Simulation summary

* BN (space group F-43m): GGA-PBE volume 6.0 Å³/atom; vs experiment: volume = 5.91 Å³/atom (diffraction)
* Co2 Cu1 Na1 O4 (space group P-1, triclinic): GGA-PBEsol (remark: doubtful: it relaxed to a cell whose proportions differ from the given one's by over 8%) volume 9.0 Å³/atom
* Sn3GeO4 (space group I4mm): rVV10 volume 17.8 Å³/atom
* SrPd2As2 (space group I4/mmm): GGA-PBEsol volume 19.4 Å³/atom
* Cs2AgInCl6 double perovskite (space group Fm-3m): GGA-PBEsol volume 28.0 Å³/atom; vs experiment: volume = 28.68 Å³/atom (213 K, diffraction)
* Ba1 Na1 P1 (space group P-62m, hexagonal): GGA-PBE volume 29.0 Å³/atom; vs experiment: volume = 28.37 Å³/atom (diffraction)
* Cs2 Se3 (space group Cmc21, orthorhombic): GGA-PBEsol volume 36.0 Å³/atom; vs experiment: volume = 37.86 Å³/atom (diffraction)
* L10 PtFe (space group P4/mmm, tetragonal): MEAM (force field) volume 13.3 Å³/atom; vs experiment: volume = 13.80 Å³/atom (diffraction)
* Al1 Ga2 N6 Sc3 (space group C2/m, monoclinic): MACE-MPA-0 (machine-learned potential) volume 10.7 Å³/atom
* MgSnO3 (space group R32): PBE+D3(BJ) volume 11.7 Å³/atom
* Ge1 O8 Sn3 (space group P2, monoclinic): rigid-ion Morse (force field) volume 11.2 Å³/atom
* Al4 As1 Ga1 P4 (space group I-4, tetragonal): SevenNet-l3i5+D3(BJ) (machine-learned potential) volume 20.7 Å³/atom
* In2S3 (space group R-3c): r²SCAN+rVV10 volume 22.1 Å³/atom; vs experiment: volume = 21.83 Å³/atom (diffraction)
* 2H-WTe2 (space group P63/mmc, hexagonal): rev-vdW-DF2 volume 25.7 Å³/atom
* Pd1 Pt1 Si2 (space group Pmc21, orthorhombic): MACE-MPA-0 (machine-learned potential) volume 15.0 Å³/atom
* Mo3 Se8 Ta1 (space group Cm, monoclinic): rVV10 volume 21.6 Å³/atom